First-principles data

Mg2CdZnS4 (P4mm, tetragonal) by HSE06@PBE -> computed direct band gap 2.376 eV
Al3BP4 (R3m, rhombohedral) by SCAN -> computed direct band gap 1.541 eV
Pb2InNbO6 (P4/mmm, tetragonal) by PBEsol+U -> computed direct band gap 1.567 eV
SnSi5C6 (P3m1, trigonal), biaxially strained by -1.2% in the (0001) plane by HSE06@PBE -> computed direct band gap 3.369 eV
TeSO6 (R-3, rhombohedral), at 1.5 GPa by HSE06@PBE -> computed direct band gap 2.998 eV
cubic BaTiO3 (Pm-3m, cubic), +1% axial strain in the [111] direction by GW (G0W0 from PBE) -> computed direct band gap 3.026 eV [observed: unstrained BaTiO3 (Pm-3m): band gap 3.41 eV (thermal gap from high-temperature equilibrium conductivity (above 600 C), conductivity minimum vs PO2)]
14H-SiC, biaxially strained by +1.5% in the (10-10) plane by GGA-PBE -> computed direct band gap 2.875 eV [observed: unstrained SiC (cubic, F-43m): smallest direct gap 6.0 eV (300 K)]
Cu2InGaO4 (P-3m1, trigonal) by GGA-PBEsol -> computed direct band gap 0.981 eV
Sc2AlN3 (I4/mmm, tetragonal) by GW (G0W0 from PBE) -> computed direct band gap 1.481 eV
ordered Sn0.25Si0.75 (P-4m2, tetragonal) by PBE0 -> computed direct band gap 1.799 eV
LaScO3 (P3m1) by B3LYP -> computed direct band gap 5.743 eV [observed: LaScO3 (Pnma): band gap 6.0 eV (onset of optical conductivity)]
Mg2Cd2SeTe3 (Cm, monoclinic), ε = +1.6% along [001], all other strain components zero by HSE06@PBE -> computed direct band gap 1.901 eV